{"formula": "dwornikite (H2NiSO5)", "xc": "HSE06", "net magnetic moment [μB per atom]": 0.22}
{"formula": "monoclinic RhCo", "sg": "C2/m", "case": "(001)-oriented surface, 3.9 Å film", "xc": "r²SCAN", "net magnetic moment [μB per atom]": 1.57}
{"formula": "CrSeTe", "sg": "P3m1", "case": "sheet, 1 layer", "xc": "rev-vdW-DF2", "net magnetic moment [μB per atom]": 0.79}
{"formula": "trigonal CoSO", "sg": "P3m1", "case": "nanosheet, 3 layers", "xc": "PBE+D3(BJ)", "net magnetic moment [μB per atom]": 0.12}
{"formula": "orthorhombic Co2Ni2PtCuAl6", "sg": "Pmm2", "xc": "PBE", "net magnetic moment [μB per atom]": 0.07}
{"formula": "tetragonal Nb2CrFe", "sg": "P4/mmm", "xc": "PBEsol", "net magnetic moment [μB per atom]": 0.07}
{"formula": "tetragonal TiVO4", "sg": "I-4m2", "case": "(100)-oriented surface, 3.8 Å film", "xc": "LDA", "net magnetic moment [μB per atom]": 0.11}
{"formula": "Ti3AlCrN5", "sg": "Cm", "xc": "TPSS", "net magnetic moment [μB per atom]": 0.12}
{"formula": "NiCu", "case": "film, in (100) orientation,, about 8 Å thick ({111} on the underlying cubic axes), with Ag for the outermost Cu", "xc": "WC", "remark": "doubtful", "net magnetic moment [μB per atom]": 0.15}
{"formula": "monoclinic Cr2TiS4", "sg": "C2/m", "case": "(001)-oriented surface, 5.3 Å film", "xc": "r2SCAN+rVV10", "net magnetic moment [μB per atom]": 0.85}
{"formula": "orthorhombic CaMgTi4O8", "sg": "Amm2", "xc": "revPBE", "net magnetic moment [μB per atom]": 0.04}
{"formula": "Fe2CoNi", "sg": "Pmmm", "case": "(110) surface, 4.0 Å film", "xc": "LDA", "net magnetic moment [μB per atom]": 1.94}
{"formula": "trigonal VZrCN", "sg": "P3m1", "xc": "PBE", "net magnetic moment [μB per atom]": 0.14}
{"formula": "Heusler Ni2MnSn", "sg": "Fm-3m", "xc": "RPBE", "net magnetic moment [μB per atom]": 1.05, "observed": "saturation moment per atom = 1.02 μB"}
{"formula": "NiPt", "case": "film, in (110) orientation,, about 12 Å thick ({100} on the underlying cubic axes), with Si for the outermost Pt", "xc": "PBEsol", "net magnetic moment [μB per atom]": 0.17}
{"formula": "monoclinic MnC2O6", "sg": "P2_1/c", "case": "nanosheet, 1 layer", "xc": "LDA+U", "net magnetic moment [μB per atom]": 0.33}
{"formula": "Fe3Ge", "sg": "Pm-3m", "case": "(111) surface, 4.1 Å film", "xc": "LDA", "net magnetic moment [μB per atom]": 1.78}
{"formula": "tetragonal Fe5Co4Ni", "sg": "P4/mmm", "case": "(110)-oriented surface, 4.0 Å film", "xc": "WC", "remark": "doubtful", "net magnetic moment [μB per atom]": 2.14}
{"formula": "orthorhombic NaLiCr2F8", "sg": "Immm", "xc": "PBE", "net magnetic moment [μB per atom]": 0.50}
{"formula": "cubic BeCo", "sg": "Pm-3m", "case": "(110)-oriented surface, 3.6 Å film", "xc": "PBEsol", "net magnetic moment [μB per atom]": 0.50}
{"formula": "orthorhombic CoNiF4", "sg": "Cmmm", "xc": "PBE", "net magnetic moment [μB per atom]": 0.83}
{"formula": "cubic MoOS", "sg": "F-43m", "case": "(110)-oriented surface, 5.9 Å film", "xc": "HSE06", "remark": "doubtful: the cells may differ in a second way, such as a distortion that only some of them made, so their differences needn't come from the stated change", "net magnetic moment [μB per atom]": 0.67}
{"formula": "La2CoNi7Zn2", "sg": "P-6m2", "xc": "PBE", "net magnetic moment [μB per atom]": 0.15}
{"formula": "cementite (Fe3C)", "sg": "Pnma", "case": "(100)-oriented surface, 12.5 Å film", "xc": "PBE", "net magnetic moment [μB per atom]": 1.49}
{"formula": "MgMn6Ge6", "sg": "P6/mmm", "xc": "PBEsol", "net magnetic moment [μB per atom]": 0.87, "observed": "saturation moment per atom = 0.9385 μB (polycrystal, in a saturating field, 5 K, magnetisation at 9 T)"}
{"formula": "CdI2-type FeI2", "case": "nanosheet, 3 layers", "xc": "LDA", "net magnetic moment [μB per atom]": 1.33}
{"formula": "hexagonal Nb3Co3Ge2Si", "sg": "P-62m", "xc": "PBEsol", "net magnetic moment [μB per atom]": 0.16}
{"formula": "Cu", "case": "film, in (110) orientation,, about 9 Å thick, with Ni for the outermost Cu", "xc": "PBEsol", "net magnetic moment [μB per atom]": 0.10}
{"formula": "Mn2Fe3", "sg": "Fmmm", "xc": "PBEsol", "net magnetic moment [μB per atom]": 1.59}
{"formula": "orthorhombic FePtNi2", "sg": "Imma", "case": "(110)-oriented surface, 6.3 Å film", "xc": "BLYP", "net magnetic moment [μB per atom]": 1.19}
{"formula": "monoclinic CoNi3HfZrSi4", "sg": "P2", "xc": "PBE", "net magnetic moment [μB per atom]": 0.10}
{"formula": "Mn2NiAg", "sg": "P4/mmm", "case": "(110) surface, 4.1 Å film", "xc": "PBE", "net magnetic moment [μB per atom]": 2.24}